First-principles data

Formula & Symmetry & System & Theory & Remark & Result & experiment \\
\hline
δ-titanium nitride & - & uniaxial strain ∥ [001]: -2% & PBE+D3(BJ)-ATM & - & density of states at the Fermi level 0.402 states/eV per atom; average electron speed at the Fermi level 7.326 10⁵ m/s; strain energy 7.808 meV per atom; applied uniaxial stress (σ > 0 for tension) -13.70 GPa & - \\
CoAuAs$_{2}$S$_{2}$ & P2$_{1}$ & - & GGA-PBE & - & electronic DOS in a window of about ±0.4 eV centered on the Fermi energy 0.520 states/eV per atom & - \\
Li$_{6}$SnWS$_{8}$ & P$\bar{4}$2m & - & GGA-PBEsol & - & formation energy from the elements -0.8 eV/atom & - \\
ordered AlP$_{0.5}$As$_{0.25}$Sb$_{0.25}$ & Pmm2 & at a pressure of 6 GPa & GGA-PBE & doubtful & ε$_{∞}$ (isotropic average) 9.416; orientationally averaged refractive index in the long-wavelength limit 3.069 & - \\
LaMnZn$_{2}$ & P4/mmm & uniaxial strain ∥ [100]: -1% & GGA-PBEsol & - & lattice parameter c 7.179 angstrom; mass per unit volume 7.370 g/cm^3; average distance from each atom to its closest neighbor 2.752 angstrom; shortest La–X distance (X in the first shell) 3.164 angstrom; maximum first-shell bond length around lanthanum 3.589 angstrom; average lateral strain 0.416 % & - \\
ordered Ge$_{0.2}$Si$_{0.8}$C & R3m & at a pressure of 3 GPa & GFN1-xTB (tight binding) & doubtful: it relaxed to a cell whose proportions differ from the given one's by over 8% & volume per atom 11 A^3/atom & - \\
Ni$_{4}$Hg$_{3}$Sn$_{3}$ & P2/m & under biaxial strain of -1.5% in the (001) plane & GGA-PBE & - & unit-cell edge length a 5.297 angstrom; b lattice parameter 4.383 angstrom; lattice parameter c 7.873 angstrom; mass per unit volume 10.84 g/cm^3; average distance from each atom to its closest neighbor 2.631 angstrom; shortest Ni–X distance (X in the first shell) 2.620 angstrom & - \\
BiAlO$_{3}$ & Pmm2 & - & GGA-PBE & - & unit-cell edge length a 3.037 angstrom; b lattice parameter 3.999 angstrom; lattice parameter c 5.312 angstrom; mass per unit volume 7.308 g/cm^3; average distance from each atom to its closest neighbor 2.022 angstrom; shortest O–X distance (X in the first shell) 1.895 angstrom & BiAlO3 (perovskite, R3c): density = 8.201 g/cm³ (from unit-cell volume) \\
Mg2CdZnSe4 & C2/m & - & GGA-PBEsol & without LO-TO splitting & ω$_{max}$(Γ) 259 cm-1 & - \\
ordered Mg$_{0.5}$Cd$_{0.5}$Co$_{2}$O$_{3}$ & Cm & - & CHGNet 0.3.0 (machine-learned potential) & not the ground state; without LO-TO splitting & ω$_{max}$(Γ) 413 cm-1 & - \\
Ba2HfZrO6 & Fm-3m & +1% biaxial strain in the (001) plane, other dimensions held & PET-OMat-S (machine-learned potential) & - & strain energy 3.440 meV per atom; mean in-plane normal stress in the tension-positive convention 3.558 GPa & - \\
CrOBr & - & sheet & GGA-PBEsol & - & m$_{h}$* (harmonic average over directions) 0.535 m₀; largest on-site spin moment 2.394 μB & - \\
La$_{2}$ReO$_{5}$ & P4/n & - & r2SCAN+D3(BJ) & - & elastic-constant Debye temperature T$_{D}$ 375.9 K & - \\
Nb$_{5}$Ti$_{3}$N$_{8}$ & P2/m & uniaxial strain ∥ [010]: -2% & GGA-PBEsol & - & unit-cell edge length a 5.325 angstrom; b lattice parameter 2.986 angstrom; lattice parameter c 10.23 angstrom; mass per unit volume 7.489 g/cm^3; average distance from each atom to its closest neighbor 2.128 angstrom; shortest Nb–X distance (X in the first shell) 2.168 angstrom & - \\
ordered MnSe$_{0.5}$Te$_{0.5}$ & P$\bar{6}$m2 & under biaxial strain of -0.5% in the (11$\bar{2}$0) plane & BLYP & - & computed band gap 0.0 eV & MnSe0.5Te0.5 (alloy, P63mc): band gap = 2.7 eV (film, UV-visible optical transmission) \\
MnMoN2 & P63/mmc & - & DFT-LDA & - & unit-cell edge length a 2.799 angstrom; lattice parameter c 10.38 angstrom; mass per unit volume 8.440 g/cm^3; average distance from each atom to its closest neighbor 2.052 angstrom & - \\